At the GGA-PBEsol level, Mn$_2$O$_6$ScY (space group P-3m1, trigonal) shows an average volume per atom of 12 A^3/atom. At the GFN1-xTB (tight binding) level, Al$_4$NP$_3$ (space group P-43m, cubic) shows a lowest zone-center optical phonon frequency (negative if imaginary) of 122.2 cm⁻¹. At the GGA-PBEsol level, ZrTiCrN3 (space group P3m1) (remark: not the ground state) shows a density of states within about 0.2 eV of the Fermi energy of 0.387 states/eV per atom and a spin polarization around the Fermi energy of 3.63 %. At the PET-OMat-S (machine-learned potential) level, Cd$_5$S$_2$Se$_4$Sn (space group P3m1, trigonal) shows an E$_{form}$ of -0.6 eV atom⁻¹. At the MACE-MPA-0 (machine-learned potential) level, CdB2HfO6 (space group R-3) (+0.8% biaxial strain in the (0001) plane) shows a total energy per atom referenced to zero strain of 1.230 meV per atom and an average in-plane stress (tensile positive) of 2.190 GPa. According to GGA-PBE, AgW$_6$ (space group Fmmm, orthorhombic) (-0.8% biaxial strain in the (100) plane) has an average volume per atom of 16 A^3/atom. According to PET-OMAD-S (machine-learned potential), Ga3AlAs4 (space group Pm) (-1% biaxial strain in the (001) plane) has an average volume per atom of 22 A^3/atom. At the r²SCAN level, antiperovskite Ca$_3$OPb shows an average volume per atom of 23 A^3/atom. In the lab, Ca3OPb (Pm-3m) shows a volume of 22.77 Å³/atom (diffraction). At the r²SCAN level, η-AuSn$_4$ (space group Ccce, orthorhombic) (+1.5% biaxial strain in the (010) plane) shows a density of states within about 0.2 eV of the Fermi energy of 0.423 states/eV per atom, a total energy per atom referenced to zero strain of 2.582 meV per atom and an average in-plane stress (tensile positive) of 0.900 GPa. According to AM05, NbWO4 (space group Cmmm) (-0.8% biaxial strain in the (001) plane) has a computed E$_{gap}$ of 0.0 eV. At the LDA level, sphalerite zinc telluride (+1.2% biaxial strain in the (001) plane) shows a hole effective mass m$_h$* harmonically averaged over directions of 0.177 m₀, a total energy per atom referenced to zero strain of 1.695 meV per atom and an average in-plane stress (tensile positive) of 0.850 GPa. As measured, unstrained ZnTe (F-43m) has a hole mass of 0.6 m_e (300 K). At the GGA-PBE level, a sheet of Bi2InSbTe6 (+1% biaxial strain in its plane) (remark: doubtful) shows an ionization potential of 5.3 eV. At the PBE+D3(BJ) level, wurtzite gallium nitride (space group P6$_3$mc, hexagonal) shows an average electronic part of the relative permittivity of 5.980 and a static refractive index n(0) averaged over directions of 2.445. In experiments on it, the electronic permittivity is 5.35 (wurtzite, high-frequency) and the refractive index is 2.4 (wurtzite, at 555 nm, 300 K). At the r²SCAN level, pyrochlore bismuth ruthenate shows a cell parameter a of 10.29 Å, a mass per unit volume of 8.913 g/cm^3, an average distance from each atom to its closest neighbor of 2.056 Å, a minimum distance from Ru to its nearest neighbors of 1.991 Å and a distance from Ru to its farthest first-shell neighbor of 1.991 Å. In experiments on Bi2Ru2O7 (Fd-3m), a = 10.29 Å (pyrochlore, powder, Bi- and O-deficient, refined occupancies Bi 0.934, O2 0.87, XRD Rietveld refinement). According to GGA-PBEsol, Ni$_2$PtSi$_4$Ti (space group Pm, monoclinic) has a cell parameter a of 5.287 Å, a unit cell dimension b of 3.534 Å, a unit cell dimension c of 5.807 Å, a mass per unit volume of 7.234 g/cm^3, an average distance from each atom to its closest neighbor of 2.322 Å and a conventional unit-cell parameter β of 90.81 deg. At the PBE+U level, CrLa$_2$O$_6$V (space group P2$_1$/c, monoclinic) shows an average volume per atom of 12 A^3/atom. According to LDA, Al$_2$LaO$_6$Y (space group R32, rhombohedral) (remark: doubtful: it includes the strain energy of another functional's geometry) has an E$_{form}$ of -3.6 eV atom⁻¹. At the revPBE level, BrCs$_2$H (space group P4/mmm, tetragonal) shows a computed min. direct gap of 3.502 eV. At the GGA-PBE level, a sheet of TiCl2 shows an average distance from each atom to its closest neighbor of 2.483 Å, a thickness t measured between outermost atomic centres of 3.212 Å, a cell parameter a of 3.280 Å and an average Cl-site bond length (3 nearest neighbors) of 2.483 Å. According to GGA-PBEsol, SnGe9 (space group R3m) (-3.6% uniaxial strain along [1-100], other dimensions held) has a computed E$_{gap}$ of 0.0 eV. As measured, Ge0.9Sn0.1 (alloy, Fd-3m) has a smallest direct gap of 0.53 eV (film, 59 nm, 82 K, photovoltage spectroscopy). According to GGA-PBE, B$_2$S$_2$Te (space group I4$_1$md, tetragonal) has a lowest zone-center optical phonon frequency (negative if imaginary) of 90.36 cm⁻¹, an average electronic part of the relative permittivity of 8.278 and a static refractive index n(0) averaged over directions of 2.877. According to GGA-PBEsol, AuCu$_2$In$_2$Ni (space group P3m1, trigonal) has a density of states within about 0.2 eV of the Fermi energy of 0.293 states/eV per atom. According to LDA, NbW2ReS8 (space group Pmm2) (+0.8% uniaxial strain along [001]) has a computed min. direct gap of 1.273 eV. At the GGA-PBE level, MnNi$_2$ (space group I4/mmm, tetragonal) shows a total magnetic moment per atom of 1.5 μB per atom. According to MACE-MPA-0 (machine-learned potential), alpha-ditungsten carbide (space group P-3m1, trigonal) (-1.6% biaxial strain in the (0001) plane) (remark: without LO-TO splitting) has a highest Γ-point phonon frequency of 492 cm⁻¹. At the Tersoff (force field) level, BC8 carbon shows a polycrystalline transverse sound velocity of 9.872 km/s and a Debye temperature from elastic constants of 1833 K. When C (cubic, Fd-3m) is measured, the transverse speed of sound is 12.304 km/s (0 K). When C (diamond, Fd-3m) is measured, the Debye temperature is 1860 K. At the GGA-PBEsol level, InAsO$_4$ (indium arsenate) (space group P3$_1$21, trigonal) (remark: doubtful) shows a hole effective mass m$_h$* harmonically averaged over directions of 5.369 m₀. According to GGA-PBE, BiNa$_2$O$_4$Sb (space group C2, monoclinic) (C2 order with 67% unlike pairs) has a mass per unit volume of 5.632 g/cm^3, an average distance from each atom to its closest neighbor of 2.132 Å, a cell parameter a of 17.36 Å, a unit cell dimension b of 7.540 Å, a unit cell dimension c of 6.023 Å and a conventional unit-cell parameter β of 98.62 deg. According to GLLB-SC, ferroelectric lithium tantalate (+1.2% biaxial strain in the (0001) plane) (remark: doubtful) has an electron effective mass of 1.26 m₀. At the HSE06@PBE level, a 2D sheet of InS (indium monosulfide) (+1.5% biaxial strain in its plane) shows an electron affinity of 4.3 eV. According to PET-OMat-S (machine-learned potential), Al$_2$N$_7$Sc$_5$ (space group R-3m, rhombohedral) has a lowest zone-center optical phonon frequency (negative if imaginary) of 95.62 cm⁻¹. According to GW (G0W0 from PBE), alpha-beryllium chloride (space group Ibam, orthorhombic) has a computed min. direct gap of 9.427 eV.